DFT results

HSE06 hybrid DFT run on SnAu (100) surface [Pnma], 13.0 Å slab finished: computed band gap = 0.00 eV [experiment: bulk SnAu (B8_1, P63/mmc): band gap = 0 eV (a metal, no gap)]
sX-LDA run on PdK₂SSe [Cm] finished: computed band gap = 1.46 eV
HSE06 hybrid DFT run on Zr4TiZn5 [P4/mmm], (110) surface, 6.9 Å film finished: computed band gap = 0.00 eV
HSE06 hybrid DFT run on ZrHfAsP (112̄0) surface [P3̄m1], 3.7 Å slab finished: computed band gap = 0.00 eV
DFT-LDA run on Ta₄HfSb₄ [I4/m] finished: computed band gap = 0.00 eV
DFT (PBEsol) run on ZnCdSe₂ [R3m] finished: computed band gap = 0.58 eV [experiment: ZnCdSe2 (alloy, F-43m): band gap = 2.1 eV (experimental value quoted from Adachi's 2009 compilation)]
HSE06 hybrid DFT run on In₄Rh₅Zr (110) surface [P4/mmm], 4.6 Å slab finished: computed band gap = 0.00 eV
DFT (PBEsol) run on AgIn [Pmma] finished: computed band gap = 0.00 eV
HSE06 hybrid DFT run on TiSc₄O₄Se₄ (100) surface [C2/m], 13.1 Å slab (remark: doubtful) finished: computed band gap = 0.22 eV
mBEEF run on Al₄ScY₃ [P4/mmm] finished: computed band gap = 0.00 eV
PBEsol+SOC run on Ga2PAs [Pca21], (100) surface, 10.2 Å film finished: computed band gap = 0.82 eV [experiment: bulk GaP0.5As0.5 (alloy, F-43m): band gap = 2.05 eV]
HSE06 hybrid DFT run on SnFeRuZr (110) surface [F4̄3m], 11.1 Å slab finished: computed band gap = 0.00 eV